DFT results

AM05 gives B3P2Sb [P3m1] (biaxially strained by +0.75% in the (0001) plane) an E(ε) − E(0) of 1.618 meV per atom and a direction-averaged in-plane stress σip (positive for tension) of 2.590 GPa.
HSE06 gives ZnAlBS4 [I-4] (remark: doubtful) a hole eff. mass (directional harmonic avg.) of 1.154 mₑ.
r²SCAN predicts that rhombohedral BaBiO3 [R-3] (remark: without LO-TO splitting) has a maximum zone-center phonon frequency (no LO-TO splitting) of 518 cm⁻¹. As measured, BaBiO3 (monoclinic distorted perovskite, C2/m) has a highest zone-centre phonon of 570 cm⁻¹ (Raman scattering).
sX-LDA gives PtSnHf2Se8 [P2/m] a calculated band gap of 0.00 eV.
HSE06 gives FeCa2O3 [Immm] (remark: doubtful) a softest optical mode frequency at q = 0 (negative if unstable) of -62.13 cm⁻¹.
GGA-PBEsol predicts that P2S2Se [Immm] has a formation energy from the elements of 0.03 eV per atom.
SevenNet-l3i5 (machine-learned potential) predicts that VHf3P4 [P3m1] has a softest optical mode frequency at q = 0 (negative if unstable) of 72.38 cm⁻¹.
HSE06 gives In2Al5P3As4 [R3m] (-1.5% uniaxial strain along [0001]) a calculated band gap of 2.00 eV.
PET-OMAD-S (machine-learned potential) predicts that Sn2RuIrCa [I-4m2] has a bulk modulus B0 of 98 GPa.
LAK predicts that PdAuCu [I4mm] (remark: doubtful: it relaxed to a cell whose proportions differ from the given one's by over 8%) has an electronic DOS in a window of about ±0.2 eV centered on the Fermi energy of 0.269 states/eV per atom and an avg. Fermi velocity vF of 9.242 10⁵ m/s.
r²SCAN gives Heusler Pd2MnGe an electronic DOS in a window of about ±0.2 eV centered on the Fermi energy of 0.418 states/eV per atom, an avg. Fermi velocity vF of 7.151 10⁵ m/s, an electron spin polarization in an energy window around EF of -4.05 % and a highest spin moment of any atom of 4.199 μB.
GGA-PBEsol gives ordered PbS0.25Se0.5Te0.25 [Cmmm] a softest optical mode frequency at q = 0 (negative if unstable) of 31.15 cm⁻¹.
r²SCAN predicts that GaAl3As4 [R3m] (remark: without LO-TO splitting) has a maximum zone-center phonon frequency (no LO-TO splitting) of 386 cm⁻¹.
r²SCAN predicts that SnInTlHgBr4 [Cm] has a formation energy from the elements of -0.82 eV per atom.
rev-vdW-DF2 predicts that Ta2SiP3 [P-4m2] has a calculated band gap of 0.00 eV.
PET-MAD-S 1.6 (machine-learned potential) predicts that ordered BaZnSi0.5Sn0.5 [P-6m2] has a shear modulus (VRH average) of 27.96 GPa, an E_VRH of 69.33 GPa, a C11 of 90.30 GPa, a C12 of 23.12 GPa, a C13 of 28.30 GPa and a C33 of 63.43 GPa.
LDA gives cubic Na3Sb [Fm-3m] (+1.5% biaxial strain in the (001) plane) an E(ε) − E(0) of 0.382 meV per atom and a direction-averaged in-plane stress σip (positive for tension) of 0.276 GPa.
r2SCAN+D3(BJ) gives InSb3STe5 [Pm] (on the lattice of BiSb3STe5) (remark: without LO-TO splitting) a maximum zone-center phonon frequency (no LO-TO splitting) of 192 cm⁻¹.
GGA-PBEsol gives ordered Ga0.25Al0.75N [R-3m] a softest optical mode frequency at q = 0 (negative if unstable) of 149.8 cm⁻¹, a directionally averaged lattice thermal conductivity κL at 300 K of 19.12 W/mK, a κL perpendicular to c at 300 K of 23.02 W/mK, a κL,c(300 K) of 11.32 W/mK and an average κL at 300 K (isotopically pure) of 19.23 W/mK.
LDA gives MnZn3O4 [P-43m] a cell volume per atom of 11.6 Å^3/atom.
PET-OMAD-S+D3(BJ) (machine-learned potential) predicts that ScAs3Te6 [R3m] (remark: without LO-TO splitting) has a maximum zone-center phonon frequency (no LO-TO splitting) of 263 cm⁻¹.
HSE06 gives Hf2SiO [P6_3/mmc] (biaxially strained by +0.5% in the (0001) plane) an electronic DOS in a window of about ±0.2 eV centered on the Fermi energy of 0.255 states/eV per atom, an E(ε) − E(0) of 0.595 meV per atom and a direction-averaged in-plane stress σip (positive for tension) of 1.318 GPa.
PET-OMAD-S+D3(BJ) (machine-learned potential) gives ordered LiNbSe1.5S0.5 [P3m1] (remark: without LO-TO splitting) a maximum zone-center phonon frequency (no LO-TO splitting) of 410 cm⁻¹.
GGA-PBEsol predicts that Ni4SeO3 [I-42m] has a bulk modulus B0 of 158 GPa.
r²SCAN gives AlGa2NP2 [P3m1] (biaxially strained by +3% in the (0001) plane) a cell volume per atom of 17.9 Å^3/atom.
r²SCAN predicts that KTlSeS [Ima2] (+0.75% uniaxial strain along [010]) has a cell volume per atom of 28.2 Å^3/atom.
r²SCAN gives InTeS [Cmcm] (at 4.5 GPa) a cell volume per atom of 24.7 Å^3/atom.
PET-OMAD-S (machine-learned potential) predicts that Ga2BP3 [I-4m2] has a cell volume per atom of 16.9 Å^3/atom.
HSE06 predicts that AgYO2 [P6_3/mmc] (under 8 GPa pressure) has a calculated lowest direct bandgap of 4.349 eV.
LDA predicts that Al2AgLiTe2Se2 [C2] (remark: doubtful: it includes the strain energy of another functional's geometry) has a formation energy from the elements of -0.62 eV per atom.
GGA-PBEsol predicts that GaKGeSeS3 [P1] (remark: without LO-TO splitting) has a maximum zone-center phonon frequency (no LO-TO splitting) of 378 cm⁻¹.
LDA predicts that Al2ZrZn3Ir6 [Immm] has an electronic DOS in a window of about ±0.4 eV centered on the Fermi energy of 0.248 states/eV per atom.